Simulation summary

| Formula | Space group | experiment | Method | Result |
|---|---|---|---|---|
| KLiS2O7 | C2 | - | HSE | calculated smallest direct gap 7.34 eV; ρ_calc 2.08 g/cm3; ΔE vs. competing phases 21 meV/atom |
| lithium thallium vanadium oxide LiTl2VO4 | I-4 | - | r²SCAN | calculated smallest direct gap 3.20 eV |
| Sn2SeCl2 | P-3m1 | - | HSE | calculated smallest direct gap 1.50 eV |
| KCaSb | F-43m | - | r2SCANh | calculated smallest direct gap 2.41 eV; ρ_calc 2.85 g/cm3 |
| lithium silver manganese chloride Li3Ag3Mn2Cl10 | C2/m | - | r2SCAN+U+rVV10 | calculated smallest direct gap 3.72 eV |
| LN-type zinc metatitanate | - | ZnTiO3 (R-3): band gap 3.1 eV, density 5.12 g/cm³ (298 K) | r2SCANh | calculated smallest direct gap 4.30 eV; ρ_calc 5.26 g/cm3; ΔE vs. competing phases 35 meV/atom |
| PbBiSbTe4 | R-3m | - | HSE | calculated smallest direct gap 0.94 eV |
| cesium potassium magnesium fluoride CsKMg2F6 | Fm-3m | - | HSE | calculated smallest direct gap 8.81 eV; ρ_calc 3.98 g/cm3; ΔE vs. competing phases 48 meV/atom |
| Li7SbTe2 | I4/mmm | - | HSE | calculated smallest direct gap 2.50 eV |
| cadmium manganese oxide Cd3Mn5O12 | P1 | - | GGA-PBE | calculated smallest direct gap 0.73 eV |
| sodium amide (NaNH2) | I-4 | - | HSE | calculated smallest direct gap 3.40 eV |
| ordered Mg0.75Zn0.25Te | P-43m | - | HSEsol | calculated smallest direct gap 2.74 eV; calculated band gap including spin-orbit coupling 2.45 eV; ρ_calc 4.24 g/cm3; ΔE vs. competing phases 13 meV/atom |
| silica (SiO2) | Pn-3m | SiO2 (P42/mnm): optical gap 8.75 eV (single crystal, 290 K, optical absorption threshold); SiO2 (phase not stated): density 2.65 g/cm³ (crystalline) | r2SCAN0 | calculated smallest direct gap 9.06 eV; ρ_calc 3.78 g/cm3 |
| lithium calcium protactinium fluoride LiCaPaF8 | I-4 | - | HSE | calculated smallest direct gap 6.50 eV |
| KMnAs | P4/nmm | - | GGA-PBE | calculated smallest direct gap 0.52 eV |
| lithium zinc phosphide (LiZnP) | F-43m | - | HSE | calculated smallest direct gap 2.58 eV |
| strontium lead vanadium iodide SrPbVI6 | R3 | - | GGA-PBE | calculated smallest direct gap 1.38 eV |
| sodium nickel cobalt oxide Na2NiCoO4 | P-1 | - | r²SCAN | calculated smallest direct gap 0.47 eV |
| barium magnesium zinc phosphide BaMgZnP2 | P3m1 | - | HSE | calculated smallest direct gap 1.89 eV; ρ_calc 4.07 g/cm3; ΔE vs. competing phases 16 meV/atom |
| copper titanium oxide Cu2Ti2O5 | C2/m | - | HSE | calculated smallest direct gap 2.46 eV; ρ_calc 4.70 g/cm3; ΔE vs. competing phases 28 meV/atom |
| cobalt manganese oxide CoMnO2 | P21/c | - | HSE | calculated smallest direct gap 2.10 eV; ρ_calc 4.60 g/cm3; ΔE vs. competing phases 30 meV/atom |
| sodium aluminum sulfide NaAlS2 | I-42d | - | r²SCAN | calculated smallest direct gap 4.36 eV |
| BaAgTeCl | P4/nmm | - | HSE | calculated smallest direct gap 2.18 eV |
| tin(II) bromide (SnBr2) | Fm-3m | SnBr2 (Pnma): band gap 3.4 eV | HSE | calculated smallest direct gap 3.70 eV |
| thallium nickel fluoride Tl2NiF4 | I4/mmm | - | r2SCAN+U | calculated smallest direct gap 3.82 eV |
| intermetallic Cs4PdSn4 | P42/n | - | HSE | calculated smallest direct gap 1.21 eV |
| lithium iron nitride LiFe2N2 | Cc | - | r²SCAN | calculated smallest direct gap 0.37 eV |
| cesium lithium tungstate (CsLiWO4) | F-43m | - | HSE | calculated smallest direct gap 5.96 eV |
| strontium indium ruthenium oxide Sr2InRuO6 | P21/c | - | HSE | calculated smallest direct gap 2.66 eV |
| Cs4CdBiP | R3m | - | GGA-PBE | calculated smallest direct gap 0.70 eV |
| copper scandium sulfide CuScS2 | R3m | CuScS2 (P3m1): smallest direct gap 2.3 eV (optical absorption) | r²SCAN | calculated smallest direct gap 1.52 eV |
| HfTiO4 | C2/c | HfTiO4 (Pbcn): density 7.21 g/cm³ | r2SCANh | calculated smallest direct gap 4.64 eV; ρ_calc 7.71 g/cm3 |